DFT results

- Ni2Pd4Te (space group I4/mmm): r²SCAN enthalpy of formation -0.1 eV atom⁻¹
- FeRuO4 (space group I41md): r²SCAN enthalpy of formation -1.3 eV atom⁻¹
- Cu2Sb (space group P4/nmm), no spin: r2SCAN+rVV10 enthalpy of formation 0.0 eV atom⁻¹ [experiment: Cu2Sb (P4/nmm): formation enthalpy -12 kJ/mol (thermochemical compilation)]
- MoB2O6 (space group P2): r²SCAN enthalpy of formation -2.3 eV atom⁻¹
- Cu2P (space group Fm-3m): r2SCAN+rVV10 enthalpy of formation -0.1 eV atom⁻¹
- Zr4Mo3Mn5 (space group P-6m2): r²SCAN enthalpy of formation -0.1 eV atom⁻¹
- boron oxide (space group P61): r2SCANh enthalpy of formation -2.5 eV atom⁻¹ [experiment: B2O3 (α (hexagonal), P3121): formation enthalpy -1272.8 kJ/mol (single crystal)]
- Nb2In (space group P-3m1): r²SCAN enthalpy of formation 0.0 eV atom⁻¹
- Ag2Cu2O2(SeO3) (space group P21/m): r2SCAN+rVV10 enthalpy of formation -0.6 eV atom⁻¹
- Y2AgCuO4 (space group P-6m2): r2SCAN+rVV10 enthalpy of formation -2.6 eV atom⁻¹
- Zr3PtB3 (space group C2/c), no spin: r²SCAN enthalpy of formation -1.0 eV atom⁻¹
- MgNi4O8 (space group R-3m): r2SCAN+U enthalpy of formation -1.2 eV atom⁻¹
- LaHfCoSi (space group Pmm2): r²SCAN enthalpy of formation -0.6 eV atom⁻¹
- YCoCH (space group P42/mmc): r²SCAN enthalpy of formation -0.3 eV atom⁻¹
- GeSe3S (space group Pna21): r2SCAN+rVV10 enthalpy of formation -0.2 eV atom⁻¹
- Ba2HfIrO6 (space group P63/mmc): r²SCAN enthalpy of formation -2.7 eV atom⁻¹